| Compound | Space group | System | Theory | Remark | Result | measured |
|---|---|---|---|---|---|---|
| HfTi3Sn2C6 | #156 | - | PBEsol | - | frequency of the lowest Γ-point optical mode (negative values denote imaginary frequencies) 47.10 1/cm | - |
| Ag2SiSe3 | P21/c | -3.6% uniaxial strain along [010], other dimensions held | HSE06 | - | frequency of the lowest Γ-point optical mode (negative values denote imaginary frequencies) 19.28 1/cm | - |
| PdCuPO | #129 | - | MACE-MPA-0 (machine-learned potential) | without LO-TO splitting | top zone-centre optical mode 457 1/cm | - |
| Hf4PtPd | #123 | - | PET-OMAD-S (machine-learned potential) | - | incompressibility 139 GPa | - |
| Ba2Ag8ZnHg | #187 | - | r²SCAN | - | frequency of the lowest Γ-point optical mode (negative values denote imaginary frequencies) 43.63 1/cm | - |
| Y2RuNi | #123 | - | HSE06 | - | calculated E_g 0.00 eV | - |
| CsNaLiTaS4 | #82 | - | HSE06 | - | mean atomic volume 28.1 Å³ per atom | - |
| ordered Ge0.5Si4.5C | #25 | +1.6% uniaxial strain along [100] | PBEsol | - | electronic density of states near the Fermi level (within about 0.4 eV) 0.069 states/eV per atom; strain energy 1.774 meV atom⁻¹; uniaxial normal stress (compression negative) 2.182 GPa | - |
| FrPtCl5F | #8 | - | PBEsol | - | mean F NN distance 1.968 Å; mean Cl NN distance 2.291 Å | - |
| ordered Hg0.2Zn0.8S | #119 | - | r²SCAN | - | heat of formation -0.83 eV/atom | - |
| Mg2Cd3S3Se2 | #160 | +3% biaxial strain in the (0001) plane, other dimensions held | PBEsol | without LO-TO splitting | top zone-centre optical mode 334 1/cm | - |
| PbSe2O6 | #14 | - | PBEsol+D3(BJ) | - | mean atomic volume 15.5 Å³ per atom | - |
| Ti3S2Se3Te | #156 | +3.6% shear strain between [11-20] and [1-100] | HSE06 | - | calculated E_g 0.00 eV | - |
| chalcopyrite ZnSiN2 | - | +1% biaxial strain in the (110) plane | r²SCAN | - | frequency of the lowest Γ-point optical mode (negative values denote imaginary frequencies) 180.9 1/cm; relative permittivity ε_r (electronic contribution, averaged over directions) 4.879; directionally averaged long-wavelength refractive index 2.209 | ZnSiN2 (Pna21): refractive index = 2.18 (film, at 676.4 nm, in the basal plane, TM guided mode, assumed to be n_y) |
| Ga4PAs2Sb | #82 | -1% uniaxial strain along [110] | PBEsol | - | strain energy 0.802 meV atom⁻¹; uniaxial normal stress (compression negative) -1.108 GPa | - |
| CoCuAg8 | #65 | on the lattice of CoCuPt8 | PBEsol | - | spin polarisation in the vicinity of the Fermi level -56.10 %; largest single-site spin moment (m_max) 1.381 Bohr magnetons | - |
| CsInTe2 | #5 | - | PET-OMAD-S (machine-learned potential) | - | mean atomic volume 49.0 Å³ per atom | CsInTe2 (C2/c): volume = 42.56 Å³/atom (293 K, diffraction) |
| LiIrSe2 | #166 | - | r²SCAN | - | hole effective mass (harmonic mean over directions) 1.049 mₑ | - |
| ordered Sn0.25Ge0.75S2 | #1 | - | PBEsol+D3(BJ) | - | formation energy referenced to the Pna21 phases of SnS2 and GeS2 -0.719 meV atom⁻¹ | - |
| MgCd3Zn2Se6 | #1 | - | vdW-DF2 | - | heat of formation -0.80 eV/atom | - |
| Sc2ZnAl3 | #166 | - | LDA | - | electronic density of states near the Fermi level (within about 0.2 eV) 0.737 states/eV per atom | - |
| La2PdSi3 | Pmm2 | +2% biaxial strain in the (001) plane | r²SCAN+SOC | - | calculated E_g 0.00 eV | - |
| InGaAl2Sb2As2 | #8 | +3.6% uniaxial strain along [010], other dimensions held | PBEsol | - | calculated minimum direct band gap 0.213 eV | - |
| Mn3Pt2 | #123 | +2% uniaxial strain along [100] | PBEsol | not the ground state; doubtful | electronic density of states near the Fermi level (within about 0.2 eV) 0.765 states/eV per atom; spin polarisation in the vicinity of the Fermi level 13.84 %; largest single-site spin moment (m_max) 3.759 Bohr magnetons; strain energy 2.654 meV atom⁻¹; uniaxial normal stress (compression negative) 2.941 GPa | - |
| Fr2AgGaF6 | #225 | - | r²SCAN | - | mean atomic volume 17.6 Å³ per atom | - |
| HfZrTi2Ta4Ge4 | #38 | at 16 GPa | r²SCAN | - | lattice constant a 5.260 Å; unit cell dimension b 5.259 Å; c-axis length 14.17 Å; density 11.69 g/cm3; average nearest-neighbour interatomic distance 2.618 Å; shortest Ge nearest-neighbour distance 2.599 Å | - |
| LaCN2Br | #11 | on the lattice of LaCN2Cl | PBEsol | without LO-TO splitting | top zone-centre optical mode 2054 1/cm | - |
| alpha-V2O5 | #59 | +3% biaxial strain in the (100) plane, other dimensions held | HSE06 | - | calculated minimum direct band gap 3.787 eV | unstrained V2O5 (Pmmn): smallest direct gap = 2.3 eV (powder, diffuse reflectance) |
| Hg4S2SeTe | I-42m | - | Stillinger-Weber (force field) | - | arithmetic mean of the Voigt and Reuss shear moduli 19.58 GPa; Hill-averaged Young's modulus 52.63 GPa; stiffness matrix element C11 76.08 GPa; stiffness matrix element C12 46.57 GPa; stiffness matrix element C13 46.61 GPa; stiffness matrix element C33 75.21 GPa | - |
| CdRh2 | Fd-3m | - | LDA | - | mean atomic volume 15.6 Å³ per atom | - |
| omega-phase Ti | - | -1.5% uniaxial strain along [0001] | HSEsol | - | frequency of the lowest Γ-point optical mode (negative values denote imaginary frequencies) 126.0 1/cm | - |
| ordered In0.2Al0.8N | #166 | +0.8% biaxial strain in the (0001) plane | LAK | - | calculated E_g 3.88 eV | In0.2Al0.8N (alloy, P63mc): band gap = 4.44 eV (film, in the basal plane, 300 K, spectroscopic ellipsometry) |